1. SrCa3Zr4N8 in C2/m: r2SCAN (remark: doubtful: the cell and its end members may not have kept one structure) energy of mixing from CaZrN2 and SrZrN2 in the Imma structure 31.64 meV/atom
2. Ag-Al compound Ag3Al in R-3m, (11-20) slab, 7.2 Å film: r2SCAN mean distance to the nearest neighbour 2.727 Å, distance between the film's outermost nuclei 5.746 Å, shortest distance between two atoms 2.676 Å
3. ZrCoGe in P4/nmm, (001) surface, 6.4 Å film: PBEsol density of states within about 0.2 eV of the Fermi level 0.607 states/eV per atom, spin polarisation near the Fermi level -21.77 %, largest spin moment on one atom 0.722 μB
4. Ti-Co-Pd-Ga compound TiCoPdGa in I-4m2, Zn atom occupying a Ga lattice site, 1 in 8: HSE06 substitution energy 0.51 eV
5. WCo2Ni in I4/mmm: HSE06 volume 11.3 Å³/atom
6. Ba-Ir-In compound BaIr4In6, (001)-oriented film, about 10 Å thick (on the ordered crystal's own axes), with Ga for the outermost In: HSE06 (remark: doubtful: this k-mesh is coarse for a metal) work function 3.80 eV
7. titanium nickel silicide (Ti2NiSi2) in P4/mbm: PBEsol density of states within about 0.4 eV of the Fermi level 0.582 states/eV per atom, shear modulus (Hill average) 109.2 GPa, Young's modulus (Hill average) 270.4 GPa, elastic constant C11 298.4 GPa, elastic constant C12 104.4 GPa, elastic constant C13 123.4 GPa
8. Cs2GeBr4ClI in I4mm: HSE06 volume 38.0 Å³/atom
9. magnesium sulphate in I-4, (100) slab, 10.4 Å film: MS-PBEl (remark: doubtful: it includes the strain energy of another functional's geometry) surface energy 0.42 J/m2
10. GeSb2Te4 in R3m, Ti substituting for Sb (site 1 of 2), 1 in 8: LDA (VWN) net spin moment of the cell 1 μB, largest spin moment on one atom 0.790 μB
11. NpB2C in R-3m, S substituting for B, 1 in 12: r2SCAN density of states within about 0.4 eV of the Fermi level 0.447 states/eV per atom, spin polarisation near the Fermi level 43.20 %, net spin moment of the cell 20.2 μB, largest spin moment on one atom 3.531 μB
12. InAl4P3Sb2 in R3m: SOGGA (remark: doubtful) mean electron effective mass 0.36 m_e
13. gallium aluminum phosphide (Ga3Al4P7) in R3, neutral P-on-Ga antisite, 28-atom cell: HSE06 calculated widest gap near the Fermi level 1.192 eV, calculated gap between filled and empty levels 0.716 eV
14. Cr-Cu-Al compound CrCuAl in P4/nmm, Ga atom occupying an Al lattice site, 1 in 8: WC density of states within about 0.4 eV of the Fermi level 0.463 states/eV per atom
15. NbWS3Se, Br substituting for Se in a sheet, 1 in 6: r2SCAN-L (remark: doubtful) work function 5.81 eV
16. In3Ga3As2Sb4 in Pmm2, Al atom occupying a Ga lattice site (site 1 of 3), 1 in 6: r2SCAN lattice constant a 4.382 Å, lattice constant b 4.383 Å, lattice constant c 18.61 Å, mean distance from the doped site to its 4 nearest neighbours 2.673 Å, change in volume per atom -0.006 %
17. NbOCl2Br in C2, neutral O vacancy defect, 30-atom cell, from the pure elements: GAM (remark: doubtful: it includes the strain energy of another functional's geometry) formation energy 4.02 eV
18. BiSbSe2Te in P-1, Br atom occupying a Se lattice site (next to 2 Bi and 1 Sb), 1 in 12: HSE06+D3(BJ) calculated widest gap near the Fermi level 0.756 eV, calculated gap between filled and empty levels 0.000 eV; vs experimental value: undoped BiSbSe2Te (tetradymite solid solution, R-3m): band gap = 0.3 eV (77 K, scanning tunneling spectroscopy)
19. Sc2CoSiGe in C2/m: vdW-DF3-opt2 volume 16.2 Å³/atom
20. Mg3CdSn2O6 in Pm, neutral O vacancy (site 4 of 6), 24-atom cell: rVV10 (remark: doubtful) net spin moment of the cell 0.111 μB, largest spin moment on one atom 0.006 μB
21. TlGaF6 in R-3, neutral F vacancy, 32-atom cell, from the pure elements: r2SCAN+rVV10 formation energy 3.59 eV
22. calcium palladium oxide (Ca4PdO6) in R-3c, K atom occupying a Ca lattice site (6-fold site), 1 in 16: r2SCAN lattice constant a 9.251 Å, lattice constant c 11.36 Å, mean distance from the doped site to its 6 nearest neighbours 2.482 Å, change in volume per atom 0.918 %
23. Sc-Zn-Ga compound ScZn2Ga in P4/mmm, Pb atom occupying a Ga lattice site, 1 in 8: r2SCAN lattice constant a 4.034 Å, lattice constant c 4.126 Å, mean distance from the doped site to its 12 nearest neighbours 2.967 Å, change in volume per atom 2.133 %
24. Co-Ag compound Co3Ag in P-6m2, (11-20) slab, 6.4 Å film: r2SCAN density of states within about 0.2 eV of the Fermi level 0.698 states/eV per atom, spin polarisation near the Fermi level -57.80 %, largest spin moment on one atom 2.115 μB
25. B-niobia: r2SCANh calculated widest gap near the Fermi level 3.919 eV, calculated gap between filled and empty levels 3.919 eV; vs experimental value: Nb2O5 (U3O8 type): band gap = 3.3 eV
26. Sc5Si2Te2 in Cmce: PET-OMat-S (machine-learned potential) lowest optical phonon at the zone centre (negative if imaginary) 62.23 cm⁻¹
27. Pd5SnSe2 in I4/mmm: BEEF-vdW density of states within about 0.2 eV of the Fermi level 0.535 states/eV per atom
28. Ba-Zn-Ga compound Ba3Zn4Ga2 in C2/m: r2SCAN formation energy -0.31 eV/atom
29. Nb5WMn4 in P4/mmm: SevenNet-0 (machine-learned potential) (remark: without LO-TO splitting) highest zone-center phonon frequency 253 cm-1
30. TiMo3S7Se in Pm, neutral Mo vacancy defect (next to 4 S and 2 Se), 24-atom cell, from the pure elements: LDA (remark: doubtful: it includes the strain energy of another functional's geometry) formation energy 5.90 eV
31. Rh-Co-Ni compound RhCo3Ni2 in P3m1, (11-20) slab, 7.6 Å film: PBEsol net magnetic moment 1.21 μB/atom
32. Co-Pt-Pd-Cu compound CoPtPdCu in P4mm, Ni atom occupying a Co lattice site, 1 in 8: SOGGA11 (remark: doubtful: it includes the strain energy of another functional's geometry) substitution energy 0.06 eV